formula & space group & system & functional & calculated E$_{gap}$ [eV] & lab value \\
\hline
cubic Zn$_{2}$Ge$_{3}$O$_{8}$ & P4$_{3}$32 & - & an optimally tuned hybrid with spin-orbit coupling & 5.56 & - \\
stannite Cu2CdSnS4 & I-42m & - & HSE & 1.07 & band gap = 1.39 eV (tetragonal) \\
orthorhombic sodium fluoroborate & - & - & r2SCAN+rVV10 & 9.15 & - \\
Cs4CaF6 & R-3c & - & HSE & 7.63 & - \\
cubic Sc$_{3}$GaO & Pm$\bar{3}$m & - & r2SCAN+rVV10 & 0.00 & - \\
triclinic PtGe$_{15}$Te$_{8}$Se$_{8}$ & P1 & - & r2SCANh & 0.60 & - \\
tetragonal AgZnGaS$_{3}$ & I$\bar{4}$2d & - & evGW0 & 2.70 & - \\
tetragonal AgIn$_{2}$AsTe$_{2}$ & I$\bar{4}$m2 & - & HSE & 0.47 & - \\
monoclinic Mg$_{16}$Cr$_{7}$SbN$_{24}$ & Pm & - & HSE & 1.79 & - \\
antiperovskite La$_{3}$InN & Pm$\bar{3}$m & - & r²SCAN & 0.00 & - \\
orthorhombic Ba$_{2}$ThO$_{4}$ & Pbam & - & HSE & 4.55 & - \\
orthorhombic HfZr$_{2}$N$_{4}$ & Pnma & - & HSE & 2.00 & - \\
orthorhombic SF$_{4}$ (sulfur tetrafluoride) & P2$_{1}$2$_{1}$2$_{1}$ & - & HSE & 6.74 & - \\
monoclinic Li$_{2}$In$_{2}$SiSe$_{6}$ & Cc & - & r2SCAN+rVV10 & 1.95 & band gap = 2.54 eV (powder) \\
tetragonal Mg$_{2}$OSe & I$\bar{4}$2d & - & HSE & 2.72 & - \\
TlCuThSe3 & Cmcm & - & HSE & 2.42 & - \\
Y32N31 & Pm-3m & no spin & r²SCAN & 0.00 & - \\
monoclinic Sc$_{2}$GeO$_{5}$ & C2/c & - & HSE & 6.21 & - \\
monoclinic ordered Sb$_{2}$Te$_{1.5}$Se$_{1.5}$ & Cm & - & r2SCAN+D4 & 0.25 & Sb2Te1.5Se1.5 (alloy): optical gap = 0.09 eV (optical properties) \\
K2AuBi & Cmcm & - & r2SCAN+rVV10 & 1.21 & - \\
monoclinic Cs$_{12}$Pb$_{11}$AlBr$_{24}$Cl$_{12}$ & Cm & - & HSEsol & 1.59 & - \\
Ba3W2O9 & R-3m & - & HSE & 4.15 & - \\
hexagonal LuGaO$_{3}$ & P6$_{3}$/mmc & - & HSE & 4.24 & - \\
orthorhombic La$_{2}$Rh$_{4}$Ga$_{3}$ & Cmce & - & r²SCAN & 0.00 & - \\
orthorhombic FeB (iron monoboride) & Cmcm & - & r²SCAN & 0.00 & FeB (Pnma): band gap = 0 eV (a metal, no gap) \\
orthorhombic YAsS & Pnma & - & r²SCAN & 0.00 & - \\
trigonal Na$_{2}$SO$_{3}$ (sodium sulfite) & P$\bar{3}$ & - & HSE & 6.46 & - \\
K2CdTe2 & Ibam & start: r²SCAN & GW (G0W0@r2SCAN) & 3.38 & - \\
Ag2MgGeTe4 & I-4 & - & G0W0 with spin-orbit coupling & 1.04 & - \\
SrZnO2 & Pnma & - & r2SCAN+rVV10 & 2.76 & SrZnO2 (Pnma): band gap = 3.95 eV (nanostructure, optical absorption edge) \\
La7Y24SnO48 & R-3 & - & HSE & 0.97 & - \\
rhombohedral LaGd$_{15}$Cu$_{16}$O$_{48}$ & R32 & - & HSE & 2.05 & - \\